Simulation summary

Compound; Symmetry; Case; Method; Remark; Result; measured
Sr2Sc2O5; P4/mmm; -; SevenNet-0 (machine-learned potential); -; lowest optical phonon at the zone centre (negative if imaginary) -58.85 cm⁻¹; -
MgTl2CdF6; #123; -; r2SCAN; -; electron effective mass 0.48 electron masses; -
BaZn7O8; P3m1; -; LAK; doubtful: it includes the strain energy of another functional's geometry; formation energy -1.8 eV per atom; -
CdIn2GeAs4; #121; -; TM; doubtful: it includes the strain energy of another functional's geometry; formation energy -0.1 eV per atom; -
WFe4; #87; -; PBEsol; doubtful; "elastic constant C33 417.3 GPa; elastic constant C44 192.3 GPa; Poisson's ratio (Hill average) 0.312; longitudinal speed of sound in a polycrystal 6.353 km/s; transverse speed of sound in a polycrystal 3.322 km/s; elastic Debye temperature 496.2 K"; -
GeSi13; #8; -; LAK; -; theoretical band gap 1.1 eV; -
YHfTaO6; #163; -; PBEsol; -; "lowest optical phonon at the zone centre (negative if imaginary) 64.68 cm⁻¹; mean electronic relative permittivity 4.554; long-wavelength refractive index (mean over directions) 2.134; birefringence (extraordinary less ordinary index) -0.227"; -
BaFe2As4O14; #15; at the lattice parameters of BaFe2P4O14; HSE06; -; theoretical band gap 3.8 eV; -
Pt4CoCuAl6; #139; ε_biax = -1% in the (001) plane; PBEsol; -; "density of states within about 0.4 eV of the Fermi level 0.358 states/eV per atom; energy relative to the unstrained cell 1.108 meV/atom; mean in-plane stress, positive in tension -1.264 GPa"; -
V6Al2C; #71; -; SevenNet-0 (machine-learned potential); doubtful; formation energy -0.3 eV per atom; -
Au2Cu3; #139; -; PBEsol; -; volume 14 Å³ per atom; -
Ru4NiCu3Al8; Amm2; -1% biaxial strain in the (010) plane; WC; -; density of states within about 0.4 eV of the Fermi level 0.356 states/eV per atom; -
MgS2; R-3m; -; LDA; -; volume 20 Å³ per atom; -
MgZnPb2P4O16; #12; -; r2SCAN; -; theoretical smallest direct gap 1.704 eV; -
K2VCl3F; #71; spins antiparallel between neighbouring (110) planes; HSE12s; -; magnetic moment 0.0 μB per atom; -
MgV2O5; Cmcm; -; GW (G0W0@r2SCAN); -; theoretical band gap 3.2 eV; -
Bi2Pb2O7; #227; -; TM; -; theoretical smallest direct gap 1.957 eV; -
YFeIrSi2; I-4m2; -; PBEsol; -; lowest optical phonon at the zone centre (negative if imaginary) 146.4 cm⁻¹; -
VW7; #123; -; HSE06; -; theoretical band gap 0.0 eV; -
2H delafossite silver aluminate; -; -; SOGGA11; -; theoretical smallest direct gap 2.568 eV; -
RuCu3Al3; #160; +2% [11-20] uniaxial strain, lateral dimensions fixed; HISS; -; "density of states within about 0.2 eV of the Fermi level 0.333 states/eV per atom; energy relative to the unstrained cell 3.673 meV/atom; uniaxial stress, positive in tension 3.950 GPa"; -
BaSrRhGe; #160; ε_biax = -2% in the (0001) plane; r2SCAN; doubtful; mean Fermi velocity 2.520 10⁵ m/s; -
nitrogen; #194; at a pressure of 1 GPa; HSE06+D3; -; theoretical band gap 8.8 eV; N2 (Pa-3): optical gap 8.5 eV (film, 6 K, VUV absorption)
WCr10; #12; -; r2SCAN; -; density of states within about 0.4 eV of the Fermi level 0.661 states/eV per atom; -